Task: estimate the HSE06 result for ordered Ga0.75Al0.25N (space group No. 121) (uniaxial strain ε = -4.5% along [001]).
Answer: calculated E_g (direct) 3.595 eV
Experiment gives Ga0.75Al0.25N (alloy, P63mc) a band gap of 3.95 eV (film, 106 nm, 300 K, spectroscopic ellipsometry).

Task: estimate the r2SCAN result for Cs2Li2SeTe (space group P4mm) (remark: without LO-TO splitting).
Answer: ω_max(Γ) 326 cm⁻¹

Task: estimate the DD-RSH-CAM result for cubic calcium hexafluorozirconate (space group No. 225) (ε_biax = +0.8% in the (001) plane).
Answer: calculated E_g (direct) 14.37 eV

Q: What does r2SCAN give for Ag8In3Sn (space group Imm2)?
A: The density is 9.582 g/cm3, the mean NN distance is 2.932 Å, the lattice parameter a is 9.033 Å, the b-axis lattice constant is 9.708 Å, the c is 5.241 Å and the mean interatomic distance between indium and its 12 nearest neighbouring atoms is 3.019 Å.